Calculated properties

Crystal & Symmetry & System & Functional & Result & observed \\
\hline
tetragonal ThNi2Ge2 & I4/mmm, no. 139 & (001) plane strained biaxially by +0.75% & r2SCAN & lattice constant a 4.195 Å; lattice constant c 9.598 Å; density 9.727 g/cm³; mean distance to the nearest neighbour 2.537 Å; shortest distance from Th to its first shell of neighbours 3.187 Å; longest distance from Th to its first shell of neighbours 3.514 Å & unstrained ThNi2Ge2 (I4/mmm): a = 4.161, c = 9.677 Å (X-ray powder diffraction) \\
orthorhombic ordered Al2Te0.5Se0.5P & Fmm2, no. 42 & - & PBEsol & lattice constant a 6.232 Å; lattice constant b 9.514 Å; lattice constant c 11.21 Å; density 3.762 g/cm³; mean distance to the nearest neighbour 2.467 Å; shortest distance from Al to its first shell of neighbours 2.369 Å & - \\